DFT results

Compound	Space group	Case	Functional	Theoretical E_gap [eV]	expt.
HfZrAg2Cu2Al2	P-4m2	on the lattice of HfZrPd2Cu2Al2	HSE	0.0	-
YFeOSe2	C2/m	-	GGA-PBEsol	0.0	-
YSc₃In₂N₆	P3m1	+4.5% biaxial strain in the (10-10) plane, other dimensions held	HISS	2.0	-
RuRh₂	P3̄m1	-	HISS	0.0	-
Sr₂Sb₂O₂S₃	C2/m	-	HSE	1.7	Sr2Sb2O2S3 (P21/c): band gap 2.44 eV (powder, diffuse reflectance)
AlLa	Pm3̄m	-	HSE	0.0	AlLa (Cmcm): band gap 0 eV (a metal, no gap)
molybdenum diarsenide (MoAs₂)	C2/m	-0.8% biaxial strain in the (001) plane	HSE	0.0	unstrained MoAs2 (C2/m): band gap 0 eV (a metal, no gap)
LuInS₂	P6₃/mmc	-	HSE	1.2	-
ordered In₀.₅Ga₀.₅As	Cm	-	GGA-PBEsol	0.0	In0.5Ga0.5As (alloy, F-43m): band gap 0.72 eV (polycrystal, 300 K, direct, n = 5e16 to 2.5e18 cm-3, photoconductivity)
ordered Ba₀.₅Sr₀.₅Mg₂	F4̄3m	-	r²SCAN	0.0	-
CoCuGa₂	I4̄m2	-	HSE	0.0	-
Cs3KAu2AsP	Pm	+1% biaxial strain in the (001) plane	GGA-PBEsol	0.8	-